First-principles data

Within isotropic Eliashberg theory in r2SCAN, Sc4SiSe3 (I4/mmm) is found to have an isotropic Eliashberg Tc of 0.0 K. CsCuZrS3 (#63) was studied in DD-RSH-CAM with spin-orbit coupling, where its computed DD-RSH-CAM direct–fundamental gap difference Eg,dir − Eg equals 0.00 eV. Na2W2O7 (#36) was studied in r2SCANh, of the electrons alone, at long wavelengths, where its Δn equals 0.233 and its real part of the refractive index equals 2.016. The (110) surface of Fe4CoSi (P4/mmm) was studied in r2SCAN, where its surface energy per unit area equals 2.2 J/m^2. Within r2SCAN, CdAl4Sb4S (#82) (temperature: 300) is found to have a lattice thermal conductivity κL in the c direction at 300 K from the phonon BTE with the r2SCAN functional of 6.14 W m-1 K-1. Within r2SCAN+rVV10, Mg2CdSe3 (#36) is found to have a V/N of 27 A^3/atom. As measured, CaSnO3 (R-3) has a band gap of 4.4 eV (powder, optical absorption). CaSnO3 (#148) was studied in r2SCANh, where its computed electronic band gap equals 4.7 eV. InGeTe3 (#148) was studied in r2SCAN (remark: without LO-TO splitting), where its highest optical phonon frequency at Γ equals 280 cm^-1. Within HSE06, CaCd2Sb2 (#164) is found to have a computed min. direct gap of 0.83 eV. Experiment gives KFe2As2 (I4/mmm) a band gap of 0 eV (a metal, no gap). Within r2SCAN, KFe2As2 (I4/mmm) is found to have a computed electronic band gap of 0.1 eV. ScCrOSe2 (#62) was studied in an independent-particle absorption spectrum (r2SCAN, shifted to HSE06's gap), where its static birefringence Δn (IPA) equals 0.284, its polarization anisotropy of the absorption onset equals 0.09 eV, its static refractive index in the independent-particle approximation equals 3.10, its electronic contribution to the relative permittivity at the independent-particle level equals 9.62, its maximum theoretical power conversion efficiency (PCE) of a solar absorber layer 50 nm thick equals 13.4 % and its computed absorption onset relative to the band gap equals 0.44 eV. Within r2SCAN, a (101)-oriented LaB2C2 surface (#127) is found to have a surface energy per unit area of 1.7 J/m^2. 6H-Ba3Fe2TeO9 was studied in r2SCAN+U, where its V/N equals 14 A^3/atom. Within r2SCAN, monoclinic AlNbO4 is found to have a calculated density of 4.33 g/cm^3, an E_hull (compound itself excluded from the hull) of -27 meV/atom and a cohesive energy per atom of 6.66 eV atom⁻¹. Within Boltzmann equation in r2SCAN+rVV10, with Hg's mass set to 114.8, HgInAsSe (#160) (temperature: 300, mass of: Hg, mass: 114.8) (remark: without scattering by electrons) is found to have a phonon thermal conductivity along the b axis at T = 300 K from r²SCAN Boltzmann transport calculations with the mass of one atomic species modified of 1.86 W m-1 K-1 and a phonon thermal conductivity in the c direction at 300 K from the BTE with r2SCAN force constants and one element assigned a different mass of 1.41 W m-1 K-1. Within r2SCAN, for the best-conducting or the mean polarisation, Ti3Nb2B6 (Cmmm) (remark: above a zero of ε1 at 1.40 eV that is too damped to count) is found to have a lowest plasmon energy (best-conducting or mean polarization) of 9.57 eV.